Compound; Space group; Case; Functional; Remark; Result; experiment
monoclinic Sr2CN2ClBr; Cm; -; PBEsol; -; bulk elastic modulus 44 GPa; -
tetragonal MgBeGeSiAs4; I-4; at the lattice parameters of MnBeGeSiAs4; HSE03; -; calculated band gap 1.32 eV; -
rhombohedral Sn3Ge4; R-3m; -; BEEF-vdW; doubtful: it includes the strain energy of another functional's geometry; ΔH_f 0.05 eV per atom; -
monoclinic GaAl5P5As; Cm; under biaxial strain of +2% in the (001) plane; GFN1-xTB (tight binding); -; volume per atom 22.2 A^3/atom; -
monoclinic AlGa3SiO8; Cm; -; r²SCAN; -; "frequency of the highest optical mode at Γ in the computed cell 881.1 cm-1; ΔE_mix vs. C2/m Al4SiO8 and C2/m Ga4SiO8 -1.744 meV/atom"; -
NaLi2F3; I4/mmm; -; LDA; -; electron band mass 0.63 mₑ; -
InVO4; Cmcm; -0.8% uniaxial strain along [100]; HSE06+BSE; -; "E_b^exc of the direct-exciton ground state 1.077 eV; lowest bright exciton energy 3.799 eV; refractive index at λ = 589 nm from the Bethe–Salpeter equation 2.097"; -
orthorhombic Hf2Zr2CN3; Pmmm; -; LDA; -; electronic DOS in a window of about ±0.2 eV centered on the Fermi energy 0.305 states/eV per atom; -
orthorhombic BaMg2InGa; Fmm2; -; PET-MAD-S 1.6 (machine-learned potential); -; volume per atom 27.8 A^3/atom; -
tetragonal HfAu2; I4/mmm; -; HSE06; -; volume per atom 18.4 A^3/atom; -
trigonal ZrTi3N2S2; P3m1; -; HSE06; -; ΔH_f -1.69 eV per atom; -
NbRhCu4; F-43m; -; r²SCAN; -; volume per atom 12.7 A^3/atom; -
monoclinic Pt2SiGe2; Cm; -; BLYP; -; electronic DOS in a window of about ±0.2 eV centered on the Fermi energy 0.336 states/eV per atom; -
monoclinic PbPtO4; P2/m; at the lattice parameters of SnPtO4; PBEsol; -; "average nearest-neighbor distance 1.998 Å; mean Pb-site bond distance (CN = 6) 2.145 Å"; -
triclinic ZnTlAlSeS2Te; P1; -; PET-OMat-S (machine-learned potential); -; "Voigt–Reuss–Hill shear modulus 18.48 GPa; E_Hill 46.37 GPa; frequency of the highest optical mode at Γ in the computed cell 405.7 cm-1; ΔE_mix vs. P1 ZnTlAlSe3Te and P1 ZnTlAlS3Te -0.576 meV/atom; Poisson's ratio ν_H in the Hill approximation 0.254; longitudinal acoustic velocity (polycrystalline average) 3.348 km s⁻¹"; -
orthorhombic InGa4P5; Imm2; -; HSEsol; -; m_h* (harmonic average over directions) 0.264 mₑ; -
monoclinic NaLi2AgSr2S4; Cm; -; PET-OMat-S (machine-learned potential); -; bulk elastic modulus 43 GPa; -
CuAl2-type Ta2Ni; -; under biaxial strain of +1.5% in the (001) plane; BEEF-vdW; -; calculated band gap 0.00 eV; unstrained Ta2Ni (C16, I4/mcm): band gap 0 eV (a metal, no gap)
trigonal SiGe4C; P3m1; -; GFN1-xTB (tight binding); -; lowest zone-center optical phonon frequency (negative if imaginary) 47.78 cm-1; -
CuAu-I-type MnPt; -; -; HSE12; -; "electronic DOS in a window of about ±0.4 eV centered on the Fermi energy 0.219 states/eV per atom; largest on-site spin moment 4.481 μB"; ordered moment 4.3 μB (powder, for Mn, 295 K, neutron diffraction)
Cs3Ag3P2; R-3m; -; LDA; -; m_h* (harmonic average over directions) 0.933 mₑ; -
trigonal NaMgCuF6; P312; -; PBEsol; without LO-TO splitting; ω_max(Γ) 475 cm-1; -
tetragonal BeCu2Br4; I-42m; -; PBEsol; -; calculated smallest direct gap 1.859 eV; -
L12 Fe3Ga; Pm-3m; -; rSCAN; -; ΔH_f -0.14 eV per atom; -